We ran r2SCAN meta-GGA on the (1 1 0) surface of Zr3P [P42/n, tetragonal] and found that its WF is 3.09 eV.

When ZrTi2Co3 [P-3m1, trigonal] is calculated with r2SCAN meta-GGA, the compression modulus is 146 GPa.

We ran r2SCAN meta-GGA on PtPb2 [I4/mcm] and found that its crystal density is 14.15 g cm⁻³, its formation energy with respect to competing phases is 61 meV atom⁻¹, its cohesive energy is 3.94 eV/atom and its DOS at the Fermi level is 0.48 per eV per atom.

When Y4CN [Imma] is calculated with r2SCAN meta-GGA, the volume per atom is 21.9 Å^3/atom.

When the (1 1 1) surface of one-dimensional long-period superstructure PdCu3 [P4/mmm, tetragonal] is calculated with r2SCAN meta-GGA, the WF is 4.46 eV.

When trirutile-type MgTa2O6 is calculated with derived from HSE06, and from the study of self-trapping (r2SCAN, with the carrier's self-interaction removed), with any spin-orbit correction, the calculated Eg (incl. any SOC shift) − STH level depth is 2.62 eV.

When Sr2VN3 [C2/c] is calculated with r2SCANh, the magnetic moment per atom is 0.00 Bohr magnetons per atom.

When GdCl3 [Cmcm, orthorhombic] is calculated with r2SCAN meta-GGA, the volume per atom is 25.4 Å^3/atom. In the lab, GdCl3 (P63/m) shows a volume of 24.09 Å³/atom (diffraction).

When MgCd2S3 [Cmc21, orthorhombic] is calculated with G0W0@r2SCAN, the calculated difference between the direct and fundamental G0W0 band gaps without excitonic effects is 0.00 eV.

We ran r2SCAN meta-GGA on Rh2Al5 [P63/mmc, hexagonal] and found that its magnetic moment per atom is 0.00 Bohr magnetons per atom.

When Na6O(SO4)2 [Fm-3m, cubic] is calculated with r2SCAN+rVV10, the hole self-trapping energy is 0.87 eV and the self-trapped hole (STH) level above Ev is 1.82 eV.

When the (2 1 0) surface of NaErTi2O6 [Pmn21, orthorhombic] is calculated with r2SCAN meta-GGA, the surface energy σ is 1.19 J/m2.

We ran r2SCAN meta-GGA on V4Ge2C [Pmma, orthorhombic] and found that its volume per atom is 12.8 Å^3/atom.

When the (1 0 0) surface of ZrNi4Zn [F-43m, cubic] (NM calculation) is calculated with RPBE, the WF is 4.46 eV.

When Ca3Y4S8 [C2/m, monoclinic] is calculated with r2SCAN meta-GGA, the shear modulus μ is 46 GPa and the modulus of elasticity is 113 GPa.

When Sr2FePdO6 [R-3, rhombohedral] is calculated with r2SCAN meta-GGA, the highest magnetic moment on any atom is 3.00 μB, the Js is 0.00 T, the spin polarization ratio at the Fermi energy (absolute value) is 0.00 % and the FM stabilisation energy against the most favourable competing order is -18 meV per magnetic atom.

When Sr3MoO6 [R-3, rhombohedral] is calculated with r2SCAN meta-GGA, the formation energy is -2.85 eV/atom.

We ran r2SCAN meta-GGA on a neutral N vacancy in ZnBeSi2N4 [I-4] (N-rich) and found that its defect formation energy is 5.20 eV.

When BaZnPF [P4/nmm, tetragonal] is calculated with HSE06+D3, the calculated minimum direct energy gap is 1.22 eV, the calculated Eg^SOC is 1.19 eV, the crystal density is 5.38 g cm⁻³ and the formation energy with respect to competing phases is -8 meV atom⁻¹.

We ran r2SCAN+rVV10 on a neutral Va(Ga) center in Pd2AuGa [P4/mmm, tetragonal] (at the Ga-rich extreme) and found that its defect formation energy is 1.55 eV.

When the (01-15) surface of Ba4O3 [R-3m, rhombohedral] is calculated with r2SCAN+rVV10, the surface energy σ is 0.44 J/m2.

When Cu8Be15PdGa8Te32 [P-4, tetragonal] is calculated with HSEsol, the magnetic moment per atom is 0.00 Bohr magnetons per atom.

When LaEuN2 [R-3m] is calculated with r2SCAN+rVV10, the crystal density is 7.69 g cm⁻³, the formation energy with respect to competing phases is 38 meV atom⁻¹, the cohesive energy is 5.43 eV/atom and the DOS at the Fermi level is 0.76 per eV per atom.

When Gd2Os3B5 [C2] is calculated with r2SCAN meta-GGA, the calculated bandgap energy is 0.00 eV.